We ran r2SCAN+rVV10 on indium(II) sulfide (InS) (R3m) and found that its cell volume per atom is 26.3 Å3/atom. When InS (Pnnm) is measured, the volume is 23.29 Å³/atom (diffraction).